First-principles data

Ir2Si in Pnma was studied in r²SCAN+SOC, where its volume per atom equals 13.5 Å³/atom.
cubic silver tantalate was studied in DFT (PBEsol), where its volume per atom equals 12.3 Å³/atom. Measurements on AgTaO3 (R3c) find a volume of 12.10 Å³/atom (diffraction).
NaTl2AlF6 in Fm-3m was studied in PET-MAD-S 1.6 (machine-learned potential), where its volume per atom equals 14.3 Å³/atom.
CaTaNO2 in I4/mcm was studied in HSE06 hybrid DFT, where its volume per atom equals 12.1 Å³/atom.
LaRh2Si2N in I4/mmm was studied in DFT (PBEsol), where its volume per atom equals 15.6 Å³/atom.
CaPS3 in R-3 was studied in r²SCAN+D4, where its volume per atom equals 23.8 Å³/atom.
Cd5HgTe6 in C2 was studied in r2SCAN meta-GGA, where its volume per atom equals 35.3 Å³/atom.
Sc2FeCo3 in P63/mmc was studied in PET-OMat-S (machine-learned potential), where its volume per atom equals 13.9 Å³/atom.
Within DFT (PBEsol), Li2RaSnSe4 in I-42m is found to have a volume per atom of 27.3 Å³/atom.
Within DFT (PBEsol), Hg8S6TeSe in Pm is found to have a volume per atom of 27.0 Å³/atom.
Within MS-B86bl, rock salt uranium(III) nitride is found to have a volume per atom of 14.0 Å³/atom. Experiment gives UN (Fm-3m) a volume of 14.56 Å³/atom (diffraction).
Within DFT (PBEsol), Pt2Ni2CuRu3 in I4mm is found to have a volume per atom of 12.9 Å³/atom.